TiHf4B5 (Immm), constrained to the Hf4TiC5 lattice | PBEsol | calculated band gap 0.00 eV
In4CdZnSe8 (C2) | r²SCAN | volume 28.4 Å³ per atom
Sn2HfBa3O9 (P-3m1) | SevenNet-l3i5 (machine-learned potential) (remark: without LO-TO splitting) | highest zone-center phonon frequency 751 cm⁻¹
LuLaO3 (P3m1), (0001)-plane biaxial strain: -1.6% | LDA | energy relative to the unstrained cell 6.742 meV/atom | mean in-plane stress, positive in tension -4.815 GPa
CuNaSe (P4/nmm) | PET-MAD-S 1.6 (machine-learned potential) | volume 18.6 Å³ per atom [observed: volume = 19.11 Å³/atom (diffraction)]
TiSiC2 (P63mc), (0001)-plane biaxial strain: +3% | LDA | energy relative to the unstrained cell 25.13 meV/atom | mean in-plane stress, positive in tension 11.40 GPa
Mo2Se2TeS, sheet, +1.5% biaxial strain in its plane | PBE | work function 5.05 eV
OsMoTa2 (Fm-3m), (001) biaxial strain, ε∥ = +3%, ε⊥ = 0 | PBEsol | density of states within about 0.2 eV of the Fermi level 0.284 states/eV per atom | mean Fermi velocity 4.892 10⁵ m/s | energy relative to the unstrained cell 56.56 meV/atom | mean in-plane stress, positive in tension 17.71 GPa
ZrSi2O6 (C222) | MACE-MPA-0 (machine-learned potential) | volume 17.5 Å³ per atom
Al2CdSe2Te2 (C2), (001)-plane biaxial strain: +1.5% | PBEsol | volume 29.1 Å³ per atom
HfGeSi (F222) | r²SCAN | density of states within about 0.2 eV of the Fermi level 0.290 states/eV per atom
Li2AgF3 (I4/mmm) | HSE06@PBE | calculated band gap 2.87 eV
Co3Mn (P2/m) | PBE | mean distance from the Co site to its 8 nearest neighbours 2.466 Å
NiHfSi2 (Pmn21), (001)-plane biaxial strain: +1.5% | PET-OMat-S (machine-learned potential) | volume 14.4 Å³ per atom
Al2InScSe6 (R3) | PBE0 | calculated smallest direct gap 2.843 eV
PbSi4C5 (R3m), -1.2% biaxial strain in the (0001) plane | LDA (remark: doubtful: the gap is so narrow that the bands may be inverted) | mean electron effective mass 0.38 electron masses
Zn7S6Se (Imm2) | HSE06 | calculated smallest direct gap 3.011 eV
SnPbCl6 (R3) | PBEsol+D3(BJ) | formation energy -1.16 eV per atom
Ag2Cu3AuSn2 (Pm) | LDA | shortest distance from Cu to its first shell of neighbours 2.670 Å | longest distance from Cu to its first shell of neighbours 2.970 Å
La2TiFeO6 (P4/mmm) | PW91 | density of states within about 0.2 eV of the Fermi level 0.398 states/eV per atom | spin polarisation near the Fermi level -61.25 % | largest spin moment on one atom 1.332 μB
Sn2CuAu (P-31m), under uniaxial strain of +1.2% in the [1-100] direction | PBEsol | density of states within about 0.4 eV of the Fermi level 0.343 states/eV per atom | energy relative to the unstrained cell 0.522 meV/atom | uniaxial stress, positive in tension 0.700 GPa
RuCo (Pm-3m) | PBE | net magnetic moment 0.84 μB per atom
GaInS2, 2D sheet | r²SCAN+SOC (remark: doubtful) | electron affinity 4.05 eV
zinc-blende GeC, (001)-plane biaxial strain: +1% | PBE0@PBE | calculated smallest direct gap 5.020 eV